First-principles data

Within DFT-PBE, GeMgO3 (R32, no. 155) is found to have an incompressibility of 171 GPa. In experiments on GeMgO3 (R-3), the bulk modulus is 180 GPa (single crystal, high-pressure single-crystal X-ray diffraction).
Within DFT-PBE, GePb (F-43m, no. 216) (on the lattice of SnGe) is found to have an incompressibility of 58 GPa.
rock-salt AsGa was studied in CHGNet 0.3.0 (machine-learned potential), where its incompressibility equals 44 GPa. As measured, AsGa (phase not stated) has a bulk modulus of 75.5 GPa (298 K, cubic, from single-crystal elastic constants).
C2Cr2MoTi (P4mm, no. 99) was studied in SevenNet-0 (machine-learned potential), where its incompressibility equals 300 GPa.
ordered Cd2FeSe1.5Te1.5 (Pm, no. 6) was studied in SevenNet-l3i5 (machine-learned potential), where its incompressibility equals 44 GPa.
trigonal Te was studied in DFT (LDA), where its incompressibility equals 40 GPa. As measured, it has a bulk modulus of 23.3 GPa (298 K).
Within PBE+D3(BJ), ordered In0.5Ga0.5Se (P6_3mc, no. 186) is found to have an incompressibility of 29 GPa.
RbV2O5 (Pmmn) was studied in MACE-MPA-0 (machine-learned potential), where its incompressibility equals 41 GPa.
N6W5Zr (C2/m, no. 12) was studied in MACE-MPA-0 (machine-learned potential), where its incompressibility equals 338 GPa.
sulvanite Cu3NbS4 was studied in DFT-PBE, where its incompressibility equals 41 GPa.
Within SevenNet-l3i5 (machine-learned potential), ordered In0.6Ga0.2Al0.2As (Cm, no. 8) is found to have an incompressibility of 54 GPa.
Within rev-vdW-DF2, sperrylite (As2Pt) is found to have an incompressibility of 136 GPa. Experimentally, it has a bulk modulus of 224 GPa (cubic pyrite, powder, synchrotron X-ray diffraction in diamond anvil cell).
V6SnGe (Pm-3) was studied in SevenNet-0 (machine-learned potential), where its incompressibility equals 163 GPa.
Cd6HgSeTe6 (Cm, no. 8) was studied in PET-OMAD-S (machine-learned potential), where its incompressibility equals 41 GPa.
ordered Sn0.5Si0.5O2 (C222_1, no. 20) was studied in DFT-PBE, where its incompressibility equals 14 GPa.
Within PET-OMAD-S (machine-learned potential), HfW3C4 (P-43m) is found to have an incompressibility of 246 GPa.